Experiment gives Si (Fd-3m) a volume of 20.02 Å³/atom (300 K, diffraction). Si (elemental silicon) [P21/m] was studied in PET-MAD-S 1.6 (machine-learned potential), where its volume equals 20.8 Å^3/atom.
Mo2TaNb3Al2C6 [Pm] was studied in PET-MAD-S 1.6 (machine-learned potential), where its volume equals 11.6 Å^3/atom.
Within r2SCAN, Mo2CrWZr2 [C2/m] is found to have a volume of 17.5 Å^3/atom.
Within r2SCAN, GaPtSc [Pnma] is found to have a volume of 17.2 Å^3/atom.
ordered Hf0.5Ti1.5Sn [Amm2] was studied in PBEsol, where its volume equals 18.7 Å^3/atom.
Within PBEsol, ordered Ga0.5Al0.5Cl2 [P21/c] is found to have a volume of 26.4 Å^3/atom.
ordered MgSe0.5Te0.5 [R-3m] was studied in CHGNet 0.3.0 (machine-learned potential), where its volume equals 23.9 Å^3/atom.
Within PBEsol, In2GaP2As [P-3m1] is found to have a volume of 19.7 Å^3/atom.
Measurements on UN2 (Fm-3m) find a volume of 12.48 Å³/atom (diffraction). fluorite-type uranium dinitride was studied in LDA+SOC, where its volume equals 11.7 Å^3/atom.
Li3TeF [Pm-3m] was studied in WC, where its volume equals 14.7 Å^3/atom.
ordered Sn0.25Ge0.75Se2 [C2] was studied in MACE-MPA-0 (machine-learned potential), where its volume equals 29.9 Å^3/atom.
Within PBEsol, BaLa4Mg [P4/mmm] is found to have a volume of 35.4 Å^3/atom.
In the lab, Ni2P2O7 (P21/c) shows a volume of 10.68 Å³/atom (diffraction). Within MACE-MPA-0 (machine-learned potential), Ni2P2O7 (dinickel diphosphate) [C2/m] (remark: not the ground state) is found to have a volume of 10.8 Å^3/atom.
Within r2SCAN, Fe2LiP2 [Fmmm] is found to have a volume of 12.5 Å^3/atom.
Within PBEsol, Ti3Sn [I4/mmm] is found to have a volume of 17.4 Å^3/atom.
Hf6NiSe2 [P-62m] was studied in PBEsol, where its volume equals 18.2 Å^3/atom.
Sc2CSe [R3m] was studied in r2SCAN, where its volume equals 21.3 Å^3/atom.
Within PBEsol, GaB2As2Sb [Imm2] is found to have a volume of 17.4 Å^3/atom.
Within r2SCAN, Cu2RhMg3 [P4/mmm] is found to have a volume of 15.0 Å^3/atom.
ordered Cs0.5Rb1.5TlCl5 [Pmm2] was studied in r2SCAN, where its volume equals 34.9 Å^3/atom.
Within r2SCAN, ordered In0.2Ga0.8N [P1] is found to have a volume of 12.2 Å^3/atom.
Cu2Ti [P63/mmc] was studied in PET-OMat-S (machine-learned potential), where its volume equals 13.7 Å^3/atom.
Within r2SCAN, NiY2Ge [P21/m] is found to have a volume of 21.7 Å^3/atom.
Within r2SCAN, TiAlBrCl5 [P1] is found to have a volume of 22.3 Å^3/atom.
Within PBEsol, In6Ti5Hf [Immm] is found to have a volume of 18.8 Å^3/atom.
Within PET-OMAD-S (machine-learned potential), ordered Cs2CaCl2I1.5Br0.5 [Amm2] is found to have a volume of 38.6 Å^3/atom.
Within PBEsol, InRh2VNb [I4mm] is found to have a volume of 15.6 Å^3/atom.
Within r²SCAN+SOC, W4TaZr [P63mc] is found to have a volume of 17.9 Å^3/atom.
Within PET-MAD-S 1.6 (machine-learned potential), Zr3Nb3GeSi2 [P-62m] is found to have a volume of 18.3 Å^3/atom.
Lu4SrBa2O9 [R32] was studied in PBEsol, where its volume equals 15.7 Å^3/atom.
CuPt5Mg4 [P4/mmm] was studied in r2SCAN, where its volume equals 15.0 Å^3/atom.
Na2FrP [Pmmn] was studied in PET-MAD-S 1.6 (machine-learned potential), where its volume equals 32.2 Å^3/atom.